DFT results

| Formula | Symmetry | Theory | Volume [Å^3/atom] | experiment |
|---|---|---|---|---|
| OsIr | P-3m1 | r2SCAN meta-GGA | 14.1 | - |
| BAsO3 | R3 | r²SCAN+rVV10 | 13.3 | - |
| Rb$_2$GeBr$_4$ | Pnma, No. 62 | r2SCAN meta-GGA | 36.6 | - |
| BaCa2NTe | P4/mmm | DFT (PBEsol) | 26.1 | - |
| Na$_4$BeGaGe$_4$O$_{12}$(OH) | P1, No. 1 | r2SCAN meta-GGA | 14.1 | - |
| MnF$_2$ | Pbcn, No. 60 | r²SCAN+U | 12.9 | MnF2 (P42/mnm): volume = 13.10 Å³/atom (diffraction) |
| Nb$_2$PdSe$_6$ | Cmc2$_1$, No. 36 | rev-vdW-DF2 | 22.5 | - |
| BaSnN$_2$ | P2$_1$2$_1$2$_1$, No. 19 | r²SCAN+rVV10 | 18.2 | - |
| LiMgAlP$_2$ | P-4m2, No. 115 | r2SCAN meta-GGA | 18.8 | - |
| SrZr4C4O | P4/nmm | r2SCAN meta-GGA | 13.8 | - |
| grossite CaAl$_4$O$_7$ | - | r²SCAN+rVV10 | 12.3 | volume = 12.40 Å³/atom (diffraction) |
| Ag$_3$SbTe$_4$ | C2/m, No. 12 | r²SCAN+rVV10 | 26.2 | - |
| CsNbSBr$_4$ | C2, No. 5 | rev-vdW-DF2 | 32.3 | - |
| Fe$_6$CoAu$_2$ | I4/mmm, No. 139 | r2SCAN meta-GGA | 13.1 | - |
| TaNbS | P4/nmm, No. 129 | r2SCAN meta-GGA | 17.7 | - |
| Ba$_2$BiAlSeS$_4$ | Pnma, No. 62 | r²SCAN+rVV10 | 27.6 | - |